Computed values

| crystal | space group | case | functional | remark | result | measured |
|---|---|---|---|---|---|---|
| Mg3Zn3S5Se | P3m1 | - | HSE06@PBE | - | theoretical band gap Eg 2.9 eV | - |
| zinc-blende SiGe | F-43m | -1% biaxial strain in the (001) plane | PBEsol | - | D_calc 3.989 g/cm^3; nearest-neighbor distance averaged over all atoms 2.388 Å; distance from germanium to the closest atom in its first coordination shell 2.388 Å; d_max from Ge to its first coordination shell 2.388 Å; strain component in the direction normal to (001) 0.756 % | - |
| epsilon-TaN | No. 189 | uniaxial strain ε = -0.8% along [0001] | RPBE | - | electronic DOS in a window of about ±0.2 eV centered on the Fermi energy 0.092 states/eV per atom | - |
| AuNiSn2 | No. 187 | under biaxial strain of -2.4% in the (0001) plane | PBE | - | strain component in the direction normal to (0001) 2.573 % | - |
| rutile-type ZrO2 | P42/mnm | +0.5% biaxial strain in the (001) plane | rigid-ion Morse (force field) | - | strain energy 0.882 meV per atom; mean biaxial stress (tension positive) 2.198 GPa | - |
| ordered Cd0.25Zn0.75Se | No. 156 | - | WC | - | volume per atom 24 Å3/atom | - |
| InGaAl3P5 | Imm2 | -1.2% biaxial strain in the (010) plane | PBE+D4 | - | orientationally averaged effective hole mass (harmonic average) 0.304 m0; strain energy 3.006 meV per atom; mean biaxial stress (tension positive) -2.002 GPa | - |
| Ba4InNbO8 | C2/m | - | SCAN | - | orientationally averaged effective hole mass (harmonic average) 1.784 m0 | - |
| ZrCo3B2 | No. 191 | uniaxial strain ε = +2% along [11-20] | PBEsol | without LO-TO splitting | highest optical phonon frequency at Γ 678 cm^-1 | - |
| Sr2HfZrO6 | P4/mmm | at 6 GPa | PET-OMat-S (machine-learned potential) | - | shear modulus (VRH average) 100.3 GPa; VRH-averaged elastic modulus E 254.4 GPa; elastic tensor component C11 309.6 GPa; elastic tensor component C12 151.9 GPa; elastic tensor component C13 87.40 GPa; elastic tensor component C33 374.3 GPa | - |
| BiSbSe3 | - | sheet | PBE | - | electron affinity χ 5.0 eV | - |
| hcp Sc | P63/mmc | - | PBE | without LO-TO splitting | highest optical phonon frequency at Γ 227 cm^-1 | highest zone-centre phonon 230.5 cm⁻¹ (inelastic neutron scattering) |
| HfTi5N6 | No. 12 | uniaxial strain ε = -1.6% along [100] | GFN1-xTB (tight binding) | - | strain energy 2.024 meV per atom; tension-positive uniaxial stress -4.825 GPa | - |
| chalcopyrite CuAlSe2 | - | under biaxial strain of +1.5% in the (001) plane | PBEsol | - | strain energy 2.270 meV per atom; mean biaxial stress (tension positive) 1.150 GPa | - |
| HfZr2NbSe8 | No. 25 | - | AM05 | doubtful | electronic DOS in a window of about ±0.4 eV centered on the Fermi energy 0.384 states/eV per atom | - |
| Ni10Zn3Si3 | No. 38 | - | MACE-MPA-0 (machine-learned potential) | - | formation energy per atom -0.4 eV/atom | - |
| gamma-TiCu | No. 129 | - | PBEsol | - | electronic DOS in a window of about ±0.2 eV centered on the Fermi energy 0.616 states/eV per atom; mean Fermi speed 3.671 10⁵ m/s | - |
| cubic perovskite KCdF3 | - | - | PBEsol | - | D_calc 4.073 g/cm^3; nearest-neighbor distance averaged over all atoms 2.381 Å; a-axis lattice constant 4.397 Å; mean distance d_avg of the 12 nearest atoms from the K site 3.109 Å | - |
| ordered SnSe0.5Te0.5 | No. 166 | - | PET-OMat-S (machine-learned potential) | - | formation energy per atom -0.4 eV/atom | - |
| hexagonal CdSe | - | under biaxial strain of +1.6% in the (0001) plane | LDA | without LO-TO splitting | highest optical phonon frequency at Γ 190 cm^-1 | - |
| ordered Co2Ge0.5Si0.5 | No. 187 | at 6 GPa | PBEsol | - | volume per atom 10 Å3/atom | - |
| MnP-type CrP | - | +1.5% equibiaxial strain in (001), other strain components zero | PBEsol | - | electronic DOS in a window of about ±0.2 eV centered on the Fermi energy 0.857 states/eV per atom; strain energy 7.672 meV per atom; mean biaxial stress (tension positive) 6.916 GPa | - |
| Mo4SSe5Te2 | No. 156 | ordered, space group P3m1, 15% unlike pairs | PBEsol | - | theoretical band gap Eg 0.2 eV | - |
| Sn2ZrTiO6 | No. 99 | - | RPBE | doubtful: it includes the strain energy of another functional's geometry | formation energy per atom -2.1 eV/atom | - |